Calculated properties

ZnCdBe$_{2}$Se$_{4}$ (space group P3m1, #156) was studied in GAM, where its K$_{0}$ equals 51 GPa. Within DFT-PBEsol, PdY (space group Cmcm, #63) (uniaxial ε_[010] = +2.4%, ε$_{⊥}$ = 0) is found to have a lowest optical phonon frequency at Γ (imaginary shown as negative) of 91.55 1/cm. GaSn2 (space group C2/m) was studied in r2SCAN+D3(BJ)-ATM, where its ΔE$_{f}$ equals 0.2 eV atom⁻¹. Within DFT (LDA), Sr$_{3}$S$_{2}$Se (space group P-3m1, #164) is found to have a ΔE$_{f}$ of -2.3 eV atom⁻¹. Within rMS-RPBEl, HgLaCsBr$_{6}$ (space group P312, #149) (under 1 GPa pressure) is found to have a V/N of 43 A^3/atom. TiTeH$_{2}$ (space group R-3m, #166) was studied in rVV10, where its ΔE$_{f}$ equals -0.4 eV atom⁻¹. Within DFT-PBEsol, AuAs (space group Imma, #74) is found to have a V/N of 20 A^3/atom. YGa3N4 (space group R3m) was studied in r2SCAN+D3(BJ)-ATM, where its V/N equals 13 A^3/atom. Ga$_{2}$Ru (space group Fddd, #70) ((100)-plane biaxial strain: -1%) was studied in DFT-r2SCAN, where its unit-cell edge length a equals 4.758 Å, its length of lattice vector b equals 8.105 Å, its c lattice constant equals 8.594 Å, its density equals 9.640 g cm⁻³, its avg. NN distance r$_{NN}$ equals 2.540 Å and its shortest bond length from Ru to its first coordination sphere equals 2.540 Å. Experiment gives Ga2Ru (orthorhombic TiSi2 type, Fddd) a = 8.19, c = 8.712 Å (ceramic, powder XRD, on the paper's own axes). Within DFT-PBEsol, Fe2Pd3Cu (space group P4/mmm) is found to have a lowest optical phonon frequency at Γ (imaginary shown as negative) of 87.65 1/cm. NiCu$_{2}$Ba (space group R3m, #160) was studied in DFT-r2SCAN, where its ab-plane ρ × λ equals 10.12 10⁻¹⁶ Ω m² and its ρλ product along [001] equals 32.07 10⁻¹⁶ Ω m². ordered RbTa0.5Nb0.5S3 (space group Imm2) was studied in SCAN+rVV10, where its ΔE$_{f}$ equals -1.3 eV atom⁻¹. BaLaRuO4 (space group I4mm) was studied in DFT-HSE06 (remark: doubtful: the run may have ended in a false, metastable or unconverged electronic or spin state), where its electronic density of states near the Fermi level (within about 0.2 eV) equals 0.161 states/eV per atom and its spin polarization near the Fermi level equals -99.95 %. Within DFT-r2SCAN, CdPb$_{2}$S$_{3}$ (space group Immm, #71) is found to have a unit-cell edge length a of 4.055 Å, a length of lattice vector b of 5.896 Å, a c lattice constant of 12.31 Å, a density of 7.029 g cm⁻³, an avg. NN distance r$_{NN}$ of 2.803 Å and a shortest bond length from Cd to its first coordination sphere of 2.726 Å. Be$_{4}$CsP$_{3}$ (space group P4/mmm, #123) (under 8 GPa pressure) was studied in DFT-HSE06, where its unit-cell edge length a equals 3.554 Å, its c lattice constant equals 9.579 Å, its density equals 3.594 g cm⁻³, its avg. NN distance r$_{NN}$ equals 2.291 Å, its shortest bond length from Be to its first coordination sphere equals 2.116 Å and its longest Be bond length in the first coordination shell equals 2.729 Å. Within DFT-r2SCAN, PdNb (space group Pmma, #51) (remark: without LO-TO splitting) is found to have a highest optical phonon frequency at Γ of 214 1/cm. WV$_{4}$Ti (space group F-43m, #216) ((001)-plane biaxial strain: +1%) was studied in HSEsol, where its V/N equals 14 A^3/atom. AlPt$_{2}$MgCa (space group I-4m2, #119) was studied in optPBE-vdW, where its lowest optical phonon frequency at Γ (imaginary shown as negative) equals 90.02 1/cm. LaMg$_{2}$S$_{3}$ (space group P-3m1, #164) was studied in PET-OMat-S (machine-learned potential), where its K$_{0}$ equals 72 GPa. Within PET-OMAD-S (machine-learned potential), TiMoSiGe$_{3}$ (space group C2, #5) is found to have a K$_{0}$ of 147 GPa. Within DFT-PBEsol, Ca2SbH (space group P4/nmm) is found to have an elastic Debye temperature θ$_{D}$ of 347.9 K. ZnCdS$_{2}$ (space group R3m, #160) was studied in AM05, where its V/N equals 22 A^3/atom. Ta$_{2}$O$_{5}$ (space group Cmmm, #65) (strained +3.6% in shear between [100] and [010]) was studied in DFT-PBEsol, where its strain energy equals 0.803 meV/atom and its shear stress equals 0.531 GPa. V$_{2}$TaN$_{3}$ (space group P31m, #157) was studied in vdW-DF2, where its V/N equals 12 A^3/atom. Within PET-MAD-S 1.6 (machine-learned potential), InScYN$_{3}$ (space group P3m1, #156) ((10-10)-plane biaxial strain: -0.75%) is found to have a V/N of 13 A^3/atom. Within DFT-r2SCAN, Ga$_{2}$Cu$_{2}$Se$_{3}$S (space group C2, #5) is found to have an average distance d$_{avg}$ from Se to the 4 nearest atoms of 2.422 Å and an average distance d$_{avg}$ from S to the 4 nearest atoms of 2.295 Å. Within HSE12, MoSi2-type AlAu$_{2}$ (space group I4/mmm, #139) ((001)-plane biaxial strain: -1%) is found to have a lowest optical phonon frequency at Γ (imaginary shown as negative) of 88.09 1/cm. Within SOGGA11, ZnSc$_{2}$O$_{4}$ (space group R3m, #160) is found to have a hole conductivity effective mass (directional harmonic mean) of 1.182 m_e, a G$_{H}$ of 49.40 GPa, a polycrystalline Young's modulus (Hill) of 132.0 GPa, an elastic modulus C$_{11}$ of 224.9 GPa and an elastic modulus C$_{12}$ of 134.0 GPa. Sr$_{3}$Ba$_{3}$Te$_{2}$Se$_{4}$ (space group C2, #5) was studied in DFT-r2SCAN, where its static dielectric constant equals 13. Within TM, LuZn2In (space group Fm-3m) is found to have a V/N of 19 A^3/atom. Within MS1, NaRuF6 (space group R-3) ((0001) biaxial strain, ε∥ = +1%, ε⊥ = 0) is found to have a magnetic moment per atom of 0.4 μ_B/atom. Within PET-MAD-S 1.6+D3(BJ) (machine-learned potential), Sn3Pb2Si3 (space group P3m1) (+1% biaxial strain in the (10-10) plane) is found to have a V/N of 31 A^3/atom.